ScAuSn (F-43m): theory against experiment

### Lattice thermal conductivity at 300 K
| source | value | notes |
|---|---|---|
| Boltzmann equation in PET-MAD, on a structure that the potential relaxed and DFT didn't, by the Boltzmann equation in a learned potential | 11.71 W/(m K) | calculated |
| experiment | 11 W/(m K) | thermal conductivity, polycrystal, 295 K, less the electrons' part, flash diffusivity with Dulong-Petit heat capacity |